Computed values

ordered GeSe0.25Te0.75 (space group Cm), -3.6% biaxial strain in the (001) plane by PET-OMAD-S (machine-learned potential) => energy relative to the unstrained cell 8.716 meV/atom, mean in-plane stress, positive in tension -1.461 GPa
CdTiO3 (space group Pnma), +1.6% uniaxial strain along [001], other dimensions held by M08-SO => calculated band gap 6.86 eV; vs measured: unstrained CdTiO3 (Pnma): band gap = 2.8 eV (powder, diffuse reflectance)